Computed values

At the HSE06 level, an Ir₇Rh₃(010) slab [C2/m, no. 12] (7.6 Å slab) shows a computed band gap of 0.00 eV.
According to r²SCAN, lithium substituting for magnesium in MgAg₂TeSe₄ [Imma, no. 74] (1-in-4 replacement) has a density of states within about 0.4 eV of the Fermi level of 0.336 states/eV per atom.
According to GGA-PBEsol, a neutral rhodium monovacancy in MgRhPdGa [F4̄3m, no. 216] (supercell size: 32 atoms) has a density of states within about 0.4 eV of the Fermi level of 0.379 states/eV per atom.
According to r²SCAN, a V₂MnRu₃(101) slab [P4/mmm, no. 123] (11.3 Å slab) (remark: not the ground state) has a net moment of 0.89 μB per atom.
In experiments on ScVO4 (I41/amd), the optical gap is 3.49 eV (77 K, lowest band of the luminescence excitation spectrum). According to DD-RSH-CAM, zircon-type ScVO₄ has a computed widest gap near the Fermi level of 5.663 eV and a computed gap between filled and empty levels of 5.663 eV.
At the rVV10 level, Bi substituting for Se (next to 1 Mo and 2 V) in MoVSe4 [Pmma] (1 in 16) (remark: doubtful: the cells may be in different spin or electronic states, so their differences needn't come from the stated change) shows a density of states within about 0.4 eV of the Fermi level of 0.618 states/eV per atom.
According to GGA-PBEsol, Pd substituting for Ru (8-fold site) in WRu5Si4 [P4/mmm] (10% Pd) has a density of states within about 0.4 eV of the Fermi level of 0.360 states/eV per atom.
According to r²SCAN, an YRh₂Sn(101̄0) slab [P6₃/mmc, no. 194] (7.7 Å slab) has a mean distance to the nearest neighbour of 2.639 Å, a distance between the film's outermost nuclei of 6.091 Å and a shortest distance between two atoms of 2.584 Å.
At the SCAN+rVV10 level, an Ag₃Zn₃Al₂(010) slab [C2/m, no. 12] (11.4 Å slab) shows a work function of 4.62 eV.
At the GGA-PBEsol level, a (100)-oriented film of Sc₂ZrIn (thickness ≈ 13 Å, indexed as {110} in the underlying tetragonal cell, Er substituted for the outermost Sc) shows a mean distance to the nearest neighbour of 3.052 Å, a height between the outermost atoms of 11.68 Å and a distance from a replaced site to the nearest atom of the rest of the film of 3.135 Å.
According to rVV10, a neutral tellurium monovacancy (3-fold site) in β-TeI (24-atom cell, I-rich growth conditions) has a defect formation energy of -0.12 eV.
According to r²SCAN, a RhCo₂Pt(100) slab [I4̄m2, no. 119] (5.5 Å slab) (remark: doubtful) has a spin polarisation near the Fermi level of -49.18 %.
At the GGA-PBEsol level, Y₂Pt₆Al [C2/m, no. 12] (remark: without LO-TO splitting) shows a top optical phonon of 438 cm⁻¹.
At the GGA-PBEsol level, a CaHfO₃(112̄0) slab [R3̄, no. 148] (11.0 Å slab) shows a surface energy of 1.29 J/m².
According to GGA-PBEsol, a Ti₅VGa₆(001) slab [Immm, no. 71] (5.8 Å slab) has a work function of 4.15 eV.
According to GGA-PBEsol, a CoPd₃(100) slab [I4/mmm, no. 139] (7.6 Å slab) has a computed band gap of 0.00 eV.
At the AM05 level, yttrium substituting for palladium in L12 FePd₃ [Pm3̄m, no. 221] (1-in-24 replacement) (remark: doubtful) shows a net spin moment of the cell of 32.06 μB.
At the r²SCAN level, a neutral tin antisite on the iridium site (site 1 of 3) in ordered LaIr₂Sn₁.₅Ge₀.₅ [P4̄m2, no. 115] (supercell size: 30 atoms) shows a mean outward shift of the defect site's first shell of neighbours of 0.172 Å and a largest shift of a host atom of 0.177 Å.
According to r2SCAN+rVV10, indium substituting for silicon in SiSb₄Te₇ [P3̄m1, no. 164] (1-in-4 replacement) has a substitution energy of -1.10 eV.
According to HISS, a TlCrVI₆(112̄0) slab [P312, no. 149] (10.6 Å slab) has a largest spin moment on one atom of 3.742 μB.
According to LDA, Sc4GaAlN2 [P-6m2] (remark: doubtful: it includes the strain energy of another functional's geometry) has an energy of formation of -1.43 eV per atom.
According to vdW-DF2, a VMoN(100) slab [P4/nmm, no. 129] (5.8 Å slab) has a work function of 4.39 eV.
At the MS-B86bl level, copper substituting for zinc (site 1 of 6) in ordered Mg₀.₂₅Zn₀.₇₅S₀.₈₇₅Se₀.₁₂₅ [Cm, no. 8] (1-in-12 replacement) (remark: doubtful: it includes the strain energy of another functional's geometry) shows a substitution energy of 1.86 eV.
According to HSE06, molybdenum substituting for aluminum in delafossite AgAlO₂ [R3̄m, no. 166] (1-in-7 replacement) has a lattice constant a of 2.938 Å, a lattice constant c of 18.36 Å, a mean distance from the doped site to its 6 nearest neighbours of 2.090 Å and a change in volume per atom of 3.615 %.
At the r²SCAN level, a hexagonal TaB₂(101̄1) slab (16.6 Å slab) shows a density of states within about 0.2 eV of the Fermi level of 0.253 states/eV per atom.
According to PBEsol+D3(BJ), a neutral O interstitial in In6GaN7 [Imm2] (28-atom cell, from the pure elements) (remark: doubtful: it includes the strain energy of another functional's geometry) has a defect formation energy of 0.23 eV.
At the PBEsol0 level, IrN2 [P21/c] shows a computed widest gap near the Fermi level of 1.934 eV and a computed gap between filled and empty levels of 1.934 eV.
According to SevenNet-l3i5 (machine-learned potential), CaLa₃InSnGe₄ [Pm, no. 6] has a shear modulus (Hill average) of 19.81 GPa, a Young's modulus (Hill average) of 53.09 GPa, a highest zone-centre vibration of the computed cell of 179.9 cm⁻¹, an energy of mixing from La4InSnGe4 and Ca4InSnGe4 in the P4/m structure of -3.539 meV/atom, a Poisson's ratio (Hill average) of 0.340 and a longitudinal speed of sound in a polycrystal of 3.621 km/s.
At the GGA-PBEsol level, a NaAcPo₂(112̄0) slab [R3̄m, no. 166] (9.6 Å slab) shows an ionization potential of 4.37 eV.
According to rMS-RPBEl, neutral helium at an interstitial site in K₂FeO₆I [Fm3̄m, no. 225] (40 atoms per supercell, pure elements as reference) (remark: not the ground state; doubtful: it includes the strain energy of another functional's geometry) has a defect formation energy of 2.15 eV.
At the r2SCAN+D3(BJ)-ATM level, phosphorus substituting for sulfur (next to 1 Cu and 3 Rh) in Rh₃Cu₃S₈ [R3̄m, no. 166] (doped with 3.12% phosphorus) shows a density of states within about 0.4 eV of the Fermi level of 0.564 states/eV per atom.
According to rev-vdW-DF2, Cu substituting for Au (next to 4 Au, 6 Pd and 2 Sc) in Sc2Pd5Au5 [C2/m] (1 in 15) has a density of states within about 0.4 eV of the Fermi level of 0.331 states/eV per atom.